Simulation summary

monoclinic Rb2TeBr2Cl2I2 in C2/m, No. 12 (uniaxially strained by -4.5% along [010], zero transverse strain) was studied in DFT-r2SCAN, where its calculated smallest direct gap equals 2.240 eV.

Within HSE06+D3, triclinic C4H20B4Cl2P2O6 in P-1, No. 2 is found to have a calculated smallest direct gap of 5.438 eV.

tetragonal Na2H4ScO4Cl in P4/nmm, No. 129 (fixed Na2H4AlO4Cl cell) was studied in evGW0@r2SCAN, where its calculated smallest direct gap equals 7.785 eV.

cubic YOH in F-43m, No. 216 was studied in DFT-HSE06, where its calculated smallest direct gap equals 5.517 eV and its hole mass (harmonic mean over directions) equals 1.556 m_e.

Within DFT-HSE06, trigonal Cd2Be4Se3Te3 in P3m1, No. 156 is found to have a calculated smallest direct gap of 1.282 eV and a hole mass (harmonic mean over directions) of 0.393 m_e.

Within DFT-HSE06, triclinic Fe3AlInSi3 in P-1, No. 2 ((001) biaxial strain, ε = -1%) is found to have a calculated smallest direct gap of 1.001 eV, an energy relative to the unstrained cell of 3.204 meV/atom and a mean in-plane stress, positive in tension of -3.978 GPa.

Within DFT-HSE06, rhombohedral Rb2CaSe2O8 in R-3m, No. 166 ((0001) biaxial strain, ε = -0.75%) is found to have a calculated smallest direct gap of 6.028 eV, an energy relative to the unstrained cell of 0.657 meV/atom and a mean in-plane stress, positive in tension of -0.678 GPa.

Within RS-DDH, tetragonal PbGe4SiN8 in I-4, No. 82 is found to have a calculated smallest direct gap of 2.585 eV.

Within evGW0@r2SCAN, scheelite-type CaMoO4 in I41/a (+6.75% shear strain between [110] and [001]) is found to have a calculated smallest direct gap of 6.079 eV. As measured, unstrained CaMoO4 (tetragonal scheelite, I41/a) has a band gap of 3.79 eV (powder, UV-vis diffuse reflectance).

Within B1WC, monoclinic Si2C3 in C2/m, No. 12 (+1% [100] uniaxial strain) is found to have a calculated smallest direct gap of 2.700 eV.

orthorhombic SnTe in Pnma, No. 62 was studied in LDA (VWN) (remark: doubtful: the gap is so narrow that the bands may be crossed or inverted), where its calculated smallest direct gap equals 0.539 eV. In the lab, SnTe (rock-salt, Fm-3m) shows a band gap of 0.3 eV (0 K, direct).

Within DFT-r2SCAN, tetragonal Li2MgSiTe4 in I-4, No. 82 (fixed Li2MgGeTe4 cell) is found to have a calculated smallest direct gap of 2.175 eV.

triclinic Rb2Hg3Sn2S8 in P-1, No. 2 was studied in mBJ, where its calculated smallest direct gap equals 2.686 eV.

Within M08-SO, trigonal Sn3SeTe2 in P-3m1, No. 164 is found to have a calculated smallest direct gap of 1.860 eV.

Within HISS+SOC, K2O in R-3m is found to have a calculated smallest direct gap of 2.464 eV.

rhombohedral WCl6 in R-3, No. 148 (+2.25% [1-100]/[11-20] shear strain) was studied in HSE06+D3, where its calculated smallest direct gap equals 2.853 eV, its energy relative to the unstrained cell equals 0.139 meV/atom and its shear stress equals 0.071 GPa.

Within DFT (LDA), orthorhombic Ga3Al2P4Sb in Imm2, No. 44 ((001) biaxial strain, ε = +4.5%) is found to have a calculated smallest direct gap of 0.569 eV.

monoclinic CuAgAsO3 in Pc, No. 7 was studied in evGW@r2SCAN, where its calculated smallest direct gap equals 2.220 eV.

Within ωB97X, triclinic C10H7As3 in P-1, No. 2 is found to have a calculated smallest direct gap of 6.646 eV.

monoclinic CaSe2 in C2/c, No. 15 was studied in DFT-HSE06, where its calculated smallest direct gap equals 1.406 eV and its hole mass (harmonic mean over directions) equals 0.901 m_e.

Ge3C4 in C2/m was studied in r2SCAN0, where its calculated smallest direct gap equals 2.672 eV.

Cs4F3Br in Pmmm was studied in DFT-HSE06, where its calculated smallest direct gap equals 5.804 eV.

Within DFT-HSE06, Ba2ZnS3 in Pnma (+1.6% biaxial strain in the (001) plane) is found to have a calculated smallest direct gap of 2.910 eV, a hole mass (harmonic mean over directions) of 0.783 m_e, an energy relative to the unstrained cell of 3.424 meV/atom and a mean in-plane stress, positive in tension of 1.242 GPa. In the lab, unstrained Ba2ZnS3 (Pnma) shows a band gap of 3.18 eV (powder, optical absorption spectrum).

Fr2AsOF5 in I4mm (-0.8% uniaxial strain along [110]) was studied in HISS, where its calculated smallest direct gap equals 6.204 eV and its hole mass (harmonic mean over directions) equals 2.623 m_e.

Within PBE0@PBE, hexagonal Ba3SrNb2O9 in P63/mmc, No. 194 ((0001) biaxial strain, ε = +1%) is found to have a calculated smallest direct gap of 5.976 eV.

Within DFT-PBEsol, tetragonal ordered Ga0.6Al0.4As in I-4m2, No. 119 (+1.5% [100] uniaxial strain) is found to have a calculated smallest direct gap of 0.814 eV. As measured, Ga0.6Al0.4As (alloy, F-43m) has a band gap of 1.92 eV (film, 296 K, band-edge photoluminescence peak energy, composition by AES).

tetragonal TeS2 in P41212, No. 92 was studied in DFT-HSE06, where its calculated smallest direct gap equals 1.947 eV and its median energy of the optical transitions equals 3.944 eV.

Hf2GeSiO8 in I-4 (+1.5% biaxial strain in the (001) plane, other dimensions held) was studied in SCAN, where its calculated smallest direct gap equals 4.997 eV.

Ti2PtS6 in C2/m (at 6 GPa) was studied in HISS, where its calculated smallest direct gap equals 0.783 eV and its hole mass (harmonic mean over directions) equals 0.444 m_e.

orthorhombic Mg3Zn2Se2Te3 in Imm2, No. 44 was studied in DFT-HSE06, where its calculated smallest direct gap equals 2.652 eV.

trigonal Bi2CN2O2 in P-3m1, No. 164 was studied in DFT-r2SCAN, where its calculated smallest direct gap equals 2.686 eV.

Within HSE12s, triclinic C10H10Cl2CdN6O2 in P-1, No. 2 is found to have a calculated smallest direct gap of 3.989 eV.